compound	space group	method	remark	result	experiment
normal spinel MgAl2O4	-	r2SCANh	-	ε(0) 7.8	static permittivity 8 (spinel, 298 K, at 1 MHz)
BaTi4O9	Pmmn	revPBE	-	calculated band-gap energy 2.77 eV	band gap 3.7 eV
gray As	R-3m, rhombohedral	r2SCAN+D3	-	C33 28.9 GPa; C44 41.1 GPa; C66 46.8 GPa	C33 58.7 GPa (single crystal, ultrasonic pulse echo), C44 22.5 GPa (trigonal, single crystal, 298 K), C66 50 GPa (single crystal, ultrasonic pulse echo)
TaMn2	P6_3/mmc, hexagonal	BEEF-vdW	-	V/N 13.4 A^3/atom	volume 13.26 Å³/atom (diffraction)
rocksalt LaSe	Fm-3m, cubic	B3LYP	-	ΔH_f -2.17 eV/atom	formation enthalpy -398.5 kJ/mol (298 K)
ThSi2-type BaGe2	I41/amd	BLYP	-	V/N 31.1 A^3/atom	volume 27.76 Å³/atom (diffraction)
CeMoO4Cl	Pc, monoclinic	HSE06+D3	D3 may have made this false	calculated direct band gap 2.75 eV	-
cubic perovskite KMgF3	-	revTPSS	-	rigidity modulus μ of the isotropic aggregate 47.5 GPa; isotropic modulus of elasticity E 116 GPa; isotropic Poisson's ratio 0.222; C11 134 GPa; C12 37.0 GPa; C13 37.0 GPa	shear modulus 48.86 GPa (perovskite, single crystal, 298 K, Hill average of single-crystal constants, ultrasonic pulse), Poisson's ratio 0.233 (cubic perovskite, 293 K, Hill average of single-crystal elastic constants, ultrasonic pulse), C11 138 GPa, C12 43.6 GPa
BiVO2(SeO3)2	P21/c	r2SCAN meta-GGA	-	ΔH_f -1.44 eV/atom	-
LaIn3	Pm-3m, cubic	revPBE	-	lattice parameter a 4.838 angstrom	a = 4.739 Å
CeIr2	Fd-3m	r2SCAN meta-GGA	-	lattice parameter a 7.583 angstrom	a = 7.581 Å (single crystal, single-crystal X-ray diffraction)
tetragonal zircon BiVO4	I41/amd	revTPSS, Reuss's bound, as under hydrostatic pressure	-	bulk modulus B 113 GPa	BiVO4 (C2/c): bulk modulus 150 GPa